Computed values

intermetallic MnCoPtNi in Pmmm, no. 47, (001) biaxial strain, ε_∥ = +1.5%, ε_⊥ = 0 | optB86b-vdW | net spin moment 1.17 Bohr magnetons per atom
intermetallic FePdCu2 in P4mm, no. 99, -2% uniaxial deformation along [100] | r2SCAN | net spin moment 0.82 Bohr magnetons per atom
copper cobalt tin selenide in I-42m, no. 121 | LDA | net spin moment 0.00 Bohr magnetons per atom
ZnV2Te4 in C2/m | HSE12 | net spin moment 0.57 Bohr magnetons per atom
ordered Fe2Sb0.25As0.5P0.25 in Imm2, no. 44 | WC | net spin moment 1.05 Bohr magnetons per atom
RuCo2Ag in P3m1 | HSE06 (remark: doubtful) | net spin moment 0.85 Bohr magnetons per atom
intermetallic CoNiAg in I4mm, no. 107 | PBEsol+SOC | net spin moment 0.77 Bohr magnetons per atom
intermetallic ZrVRu2 in P4/mmm, no. 123 | vdW-DF | net spin moment 0.21 Bohr magnetons per atom
intermetallic CoPt4 in I4/m, no. 87 | LDA | net spin moment 0.55 Bohr magnetons per atom
intermetallic RuCo2Ni2 in R-3m, no. 166, +1.6% equibiaxial strain in (0001) | LDA | net spin moment 0.79 Bohr magnetons per atom
CrRh3 in Pm-3m | r2SCAN | net spin moment 0.47 Bohr magnetons per atom
trichromium silicide in Fm-3m, no. 225, +1.6% strain along [001], no Poisson relaxation | r²SCAN-L (remark: doubtful) | net spin moment 0.50 Bohr magnetons per atom
Na2RuCl6 (sodium ruthenium chloride) in R-3, no. 148, with the lattice vectors of Na2RuBr6 | rVV10+SOC | net spin moment 0.22 Bohr magnetons per atom
intermetallic MnCo in Pmma, no. 51 | optB88-vdW | net spin moment 0.00 Bohr magnetons per atom
Mn3Pb in P63/mmc | optB86b-vdW | net spin moment 1.19 Bohr magnetons per atom
intermetallic MgTiCu2 in P4/mmm, no. 123 | PBEsol | net spin moment 0.09 Bohr magnetons per atom
intermetallic Ti2FeSn3 in Cmmm, no. 65 | r2SCAN (remark: not the ground state; doubtful) | net spin moment 0.14 Bohr magnetons per atom
intermetallic MoCu2Al in P63/mmc, no. 194 | r²SCAN-L | net spin moment 0.27 Bohr magnetons per atom
Co2FeSi (cobalt iron silicide) in Fm-3m, no. 225, -1.2% uniaxial deformation along [001] | HSEsol | net spin moment 1.50 Bohr magnetons per atom [lab value: unstrained Co2FeSi (Fm-3m): saturation moment per atom 1.45 μB (polycrystal, 4.2 K, SQUID magnetometry)]
CoAuCu in P3m1, +2% biaxial strain in the (11-20) plane | HISS | net spin moment 0.67 Bohr magnetons per atom
nickel metasilicate in R-3, no. 148, -1.5% uniaxial deformation along [0001] | PBEsol+U+SOC | net spin moment 0.40 Bohr magnetons per atom
EuCuGe3 (europium copper germanide) in I4mm, no. 107 | PBEsol | net spin moment 1.38 Bohr magnetons per atom
NiCrF6 (nickel chromium fluoride) in R-3, no. 148, with the lattice vectors of NiMoF6 | PBEsol0 | net spin moment 0.00 Bohr magnetons per atom
SrCu2F6 in P-31m | LDA | net spin moment 0.22 Bohr magnetons per atom